First-principles data

[r²SCAN] Mn₃CP [Cmcm]: carbon electric field gradient (Vzz) = -1.32 ×10²¹ V/m², EFG asymmetry parameter η at the C site = 0.70, phosphorus electric field gradient (Vzz) = -0.21 ×10²¹ V/m², EFG asymmetry parameter η at the P site = 0.11
[r²SCAN] Y2Pt5Cu2Zn [P4/mbm]: ε′(633 nm) = -3.4, imaginary relative permittivity (2nk) at 633 nm = 24
[r2SCAN+U] Ba₂SrNpO₆ [P2₁/c]: net magnetic moment μ = 0.00 μ_B/atom
[r2SCAN+rVV10] Sc₄Te₅Se [C2/m]: solar absorptance at zero transmittance = 63 %, T_vis of a 10 nm film = 33 %, width of the energy range where the principal components of Re ε differ in sign = 0.04 eV, absorptive part ε2 of the interband dielectric function averaged from 800 to 2500 nm = 2.4
[HSE06] FeAsSe [P2₁/c]: calculated Eg (direct) = 1.30 eV, calculated band-gap energy (incl. SOC) = 1.14 eV; vs observed: band gap = 0.6 eV (Arrhenius slope of resistivity), band gap = 0.6 eV (arsenopyrite type, ceramic, thermal gap, from resistivity at 600-900 K, resistivity vs temperature)
[r²SCAN] Ti₅Co₄Ir [P4/mmm]: formation enthalpy = -0.52 eV atom⁻¹
[r²SCAN] Ca2RhIr3Ga4 [P-4m2], 193Ir Mössbauer spectrum: average isomer shift relative to Ir metal = 0.75 mm/s
[r²SCAN] PtCu₅Ga₂ [Pbam]: nearest-neighbour Cu–Cu distance = 2.54 Å, distance between the nearest copper and gallium atoms = 2.56 Å, distance between the nearest platinum and gallium atoms = 2.59 Å